DFT results

Task: estimate the SevenNet-0 (machine-learned potential) result for KSbO2 (R-3m).
Answer: bulk modulus B 54 GPa

Q: What does SevenNet-l3i5 (machine-learned potential) give for TaWCo6 (P-6m2)?
A: The bulk modulus B is 290 GPa.

Task: estimate the GFN1-xTB (tight binding) result for wurtzite GaAs (P63mc).
Answer: bulk modulus B 54 GPa
Experimentally, GaAs (cubic, F-43m) has a bulk modulus of 75 GPa.

Q: What does r²SCAN give for face-centered cubic hafnium?
A: The bulk modulus B is 104 GPa.
Experimentally, Hf (phase not stated) has a bulk modulus of 109 GPa (measurement temperature between 1 and 300 K).

Task: estimate the r²SCAN result for wurtzite aluminum nitride.
Answer: bulk modulus B 212 GPa
In experiments on AlN (P63mc), the bulk modulus is 208 GPa (wurtzite, powder, high-pressure XRD).

Q: What does SevenNet-l3i5 (machine-learned potential) give for W2CoNiSi2 (R-3m)?
A: The bulk modulus B is 164 GPa.

Q: What does MACE-MPA-0 (machine-learned potential) give for Fe7Pt8Ni (Cmmm)?
A: The bulk modulus B is 204 GPa.

Task: estimate the revTPSS result for rock salt indium arsenide.
Answer: bulk modulus B 73 GPa
Experiment gives it a bulk modulus of 40.6 GPa (rock-salt, high-pressure phase, extrapolated to zero pressure, EDXD).

Task: estimate the EAM (force field) result for B2 nitinol (Pm-3m).
Answer: bulk modulus B 130 GPa
Experiment gives TiNi (Pm-3m) a bulk modulus of 140 GPa (B2).

Q: What does MACE-MPA-0 (machine-learned potential) give for AuO2 (Fm-3m)?
A: The bulk modulus B is 214 GPa.

Q: What does LDA give for Rb2Cs2PCl (R-3m)?
A: The bulk modulus B is 13 GPa.

Task: estimate the SevenNet-l3i5 (machine-learned potential) result for Sn2C3Si3 (P3m1) (remark: doubtful: it relaxed to a cell whose proportions differ from the given one's by over 8%).
Answer: bulk modulus B 107 GPa

Task: estimate the SevenNet-0 (machine-learned potential) result for MnFePtCo5 (Pmmm).
Answer: bulk modulus B 163 GPa

Q: What does MACE-MPA-0 (machine-learned potential) give for FeCoNi (P3m1)?
A: The bulk modulus B is 163 GPa.
Experimentally, FeCoNi (alloy, Fm-3m) has a bulk modulus of 177 GPa (from single-crystal sound velocities).

Task: estimate the EAM (force field) result for TiTaW2Co12 (Amm2).
Answer: bulk modulus B 189 GPa

Q: What does SevenNet-l3i5 (machine-learned potential) give for TaV2C3 (P-6m2)?
A: The bulk modulus B is 223 GPa.

Q: What does PBEsol give for Hg3SeTe2 (Imm2)?
A: The bulk modulus B is 45 GPa.

Task: estimate the PET-OMAD-S (machine-learned potential) result for Zn3MoN4 (Pmc21).
Answer: bulk modulus B 118 GPa

Q: What does rev-vdW-DF2 give for tungsten dioxide (WO2) (P63/mmc)?
A: The bulk modulus B is 130 GPa.

Task: estimate the PBEsol result for rock salt thorium monocarbide (Fm-3m).
Answer: bulk modulus B 142 GPa
In the lab, ThC (Fm-3m) shows a bulk modulus of 109 GPa.

Task: estimate the MEAM (force field) result for CoFe2Ni (P4mm).
Answer: bulk modulus B 188 GPa

Q: What does MACE-MPA-0 (machine-learned potential) give for Y4PO4I (C2/m)?
A: The bulk modulus B is 81 GPa.

Task: estimate the PBE result for Ti2Nb3N5 (R-3m).
Answer: bulk modulus B 295 GPa

Task: estimate the PBE result for Lu2HgS4 (Fd-3m).
Answer: bulk modulus B 64 GPa

Task: estimate the optB88-vdW result for ZrSSe (P3m1).
Answer: bulk modulus B 37 GPa

Task: estimate the GFN1-xTB (tight binding) result for Al5P3As2 (I-4m2).
Answer: bulk modulus B 69 GPa

Q: What does r²SCAN give for wurtzite lithium bromide?
A: The bulk modulus B is 21 GPa.
Experiment gives LiBr (Fm-3m) a bulk modulus of 23.8 GPa.

Task: estimate the MACE-MPA-0 (machine-learned potential) result for Mn2Co4GaSn (R-3m).
Answer: bulk modulus B 165 GPa

Q: What does r2SCAN+rVV10 give for HfIr3 (Pm-3m)?
A: The bulk modulus B is 311 GPa.
In experiments on HfIr3 (Pm-3m), the bulk modulus is 297.9 GPa (sound velocity).

Q: What does PBE give for HYO2 (Pmn21)?
A: The bulk modulus B is 99 GPa.

Task: estimate the PBE result for Ti (Fm-3m).
Answer: bulk modulus B 110 GPa
In the lab, Ti (hcp, P63/mmc) shows a bulk modulus of 110 GPa.

Task: estimate the r²SCAN result for Al3PAsSb (Imm2) (in the Ga3PAsSb lattice).
Answer: bulk modulus B 76 GPa